Task: estimate the QSGW result for rutile germanium dioxide (+2% axial strain in the [001] direction).
Answer: computed band-gap energy 5.00 eV
In experiments on unstrained GeO2 (rutile, P42/mnm), the band gap is 4.68 eV (10 K, optical absorption).

Q: What does r2SCAN give for V2Ru3 (I4/mmm)?
A: The computed band-gap energy is 0.00 eV.

Task: estimate the HSE06 result for B2 TiCo (Pm-3m) (+2.25% shear, axes [001] and [110]).
Answer: computed band-gap energy 0.00 eV
As measured, unstrained TiCo (Pm-3m) has a band gap of 0 eV (a metal, no gap).

Task: estimate the rev-vdW-DF2 result for CdSnSe2 (C2/m).
Answer: computed band-gap energy 0.00 eV

Q: What does LDA (VWN) give for BaAuIn3 (I4mm) (+2% biaxial strain in the (110) plane)?
A: The computed band-gap energy is 0.00 eV.

Q: What does PBEsol+DMFT give for MoOBr2I2 (C2/m) (+0.75% equibiaxial strain in (001))?
A: The computed band-gap energy is 0.00 eV.

Q: What does evGW0@r²SCAN give for KNa5H4F2 (Cm)?
A: The computed band-gap energy is 6.93 eV.

Task: estimate the vdW-DF2 result for SrZrN2 (R-3m) (+1.2% equibiaxial strain in (0001)).
Answer: computed band-gap energy 0.47 eV

Task: estimate the PBEsol result for TiNb2Al2 (P4/mbm) (constrained to the TiMo2Al2 lattice).
Answer: computed band-gap energy 0.00 eV

Task: estimate the HISS result for CGe2Pb3Si2 (Cm).
Answer: computed band-gap energy 0.00 eV

Task: estimate the PBEsol result for Cu2GaBS4 (I-4).
Answer: computed band-gap energy 1.79 eV

Task: estimate the LDA result for NaTlFe2S4 (Cm) (remark: not the ground state; doubtful).
Answer: computed band-gap energy 0.00 eV

Q: What does PBEsol give for LaZnInGa2 (Imm2)?
A: The computed band-gap energy is 0.00 eV.

Q: What does EV93 give for ceria (CeO2) (+1.6% axial strain in the [110] direction)?
A: The computed band-gap energy is 1.92 eV.
In the lab, unstrained CeO2 (fluorite, Fm-3m) shows a band gap of 3.23 eV (diffuse reflectance).

Q: What does HISS+SOC give for Pb5Se4Te (C2/m)?
A: The computed band-gap energy is 0.31 eV.

Task: estimate the HSE06 result for WV3N4 (P3m1).
Answer: computed band-gap energy 0.00 eV

Task: estimate the HSE06 result for MnCuPt8 (P4/m) (remark: not the ground state).
Answer: computed band-gap energy 0.00 eV

Q: What does M06-SX give for barium disilicide (P6/mmm) (-1% equibiaxial strain in (11-20))?
A: The computed band-gap energy is 0.00 eV.
In the lab, unstrained BaSi2 (Pnma) shows a band gap of 1.3 eV.

Task: estimate the PBEsol result for La7In (Fm-3m) (+4.5% axial strain in the [110] direction).
Answer: computed band-gap energy 0.00 eV

Task: estimate the HSE06 result for Ti2HfRh3 (P4/mmm).
Answer: computed band-gap energy 0.00 eV

Task: estimate the WC result for ScGaAl2N4 (Cmmm).
Answer: computed band-gap energy 2.09 eV

Task: estimate the PBEsol+DMFT result for MgZrFe4 (F-43m).
Answer: computed band-gap energy 0.00 eV

Q: What does r²SCAN+rVV10 give for CoPt (Pmma) (remark: not the ground state)?
A: The computed band-gap energy is 0.00 eV.
As measured, CoPt (phase not stated) has a band gap of 0 eV (metallic, no gap).

Task: estimate the HSE06 result for InAlO3 (P63/mmc) (at 3 GPa).
Answer: computed band-gap energy 4.22 eV

Q: What does rev-vdW-DF2 give for WRuCoNi (Pmmm) (+2% biaxial strain in the (001) plane)?
A: The computed band-gap energy is 0.00 eV.

Task: estimate the GW (G₀W₀@r²SCAN) result for ScCuO2 (P-421m).
Answer: computed band-gap energy 1.77 eV
Experimentally, ScCuO2 (phase not stated) has an optical gap of 3.3 eV.

Task: estimate the HSE06 result for ZnGeSb (P-3m1).
Answer: computed band-gap energy 0.00 eV

Task: estimate the LDA result for CaAuAs (P63mc) (constrained to the CaAuSb lattice).
Answer: computed band-gap energy 0.00 eV

Q: What does r2SCAN give for tetragonal scheelite bismuth vanadate (I41/a) (+3% equibiaxial strain in (110))?
A: The computed band-gap energy is 2.63 eV.

Q: What does HISS give for YGeS (P4/nmm)?
A: The computed band-gap energy is 0.00 eV.

Task: estimate the GAM result for CsSbSTe (R3m).
Answer: computed band-gap energy 0.88 eV

Task: estimate the HSE06 result for Pd2InF8 (C2/m).
Answer: computed band-gap energy 0.00 eV